First-principles data

When Ba3Pd2Bi4 in C2/m is calculated with r²SCAN+rVV10, the volume is 32 Å^3/atom.
When Mg3ZrNi4 in P4/mmm is calculated with DFT-r2SCAN, the volume is 15 Å^3/atom.
When ZrTaPd4 in Cmmm is calculated with DFT-r2SCAN, the volume is 16 Å^3/atom.
When Rb2AgYCl6 in P2_1/c is calculated with r²SCAN+rVV10, the volume is 29 Å^3/atom.
We ran r²SCAN+U on MnFe2Ti3(PO4)6 in P1 and found that its volume is 12 Å^3/atom.
When BaPdZn6 in P4/mmm is calculated with DFT-r2SCAN, the volume is 20 Å^3/atom.
When Nb2Zn2Al in Cmmm is calculated with DFT-r2SCAN, the volume is 16 Å^3/atom.
When Y2Ir3AuGe4 in P-4m2 is calculated with DFT-r2SCAN, the volume is 18 Å^3/atom.
We ran DFT-r2SCAN on Mg4PdPt5 in Pmmm and found that its volume is 15 Å^3/atom.
When KPaGeO5 in C2/c is calculated with DFT-r2SCAN, the volume is 16 Å^3/atom.
When C8H12Br2O in P-1 is calculated with r²SCAN+rVV10, the volume is 9 Å^3/atom. When it is measured, the volume is 10.12 Å³/atom (293 K, diffraction).
We ran DFT-r2SCAN on BaAg6Sb2 in P4/mmm and found that its volume is 24 Å^3/atom.
When Pb2MnSnBr8 in P2/m is calculated with r²SCAN+U+rVV10, the volume is 33 Å^3/atom.
When Sc6Ga3Al in P21/m is calculated with DFT-r2SCAN, the volume is 20 Å^3/atom.
We ran r²SCAN+rVV10 on Ba3Bi6GeSe13 in P2_1/m and found that its volume is 29 Å^3/atom.
We ran DFT-r2SCAN on La2Mg5Ag5 in Pmmm and found that its volume is 23 Å^3/atom.
We ran DFT-r2SCAN on NbCo2Al3 in P4/mmm and found that its volume is 13 Å^3/atom.
When WMo2Te2S4 in P3m1 is calculated with r²SCAN+rVV10, the volume is 21 Å^3/atom.
We ran r²SCAN+rVV10 on CsPbTbCl6 in P312 and found that its volume is 37 Å^3/atom.
When Ba3Zn2Al2 in Pbcm is calculated with DFT-r2SCAN, the volume is 31 Å^3/atom.
When K2TcO2F4 in C2/m is calculated with DFT-r2SCAN, the volume is 15 Å^3/atom.
We ran DFT-r2SCAN on BaCu2Ag in R-3m and found that its volume is 23 Å^3/atom.
When Zr4Nb2C3As3 in C2/c is calculated with DFT-r2SCAN, the volume is 16 Å^3/atom.
When Ca2RhPdZn in Imm2 is calculated with DFT-r2SCAN, the volume is 21 Å^3/atom.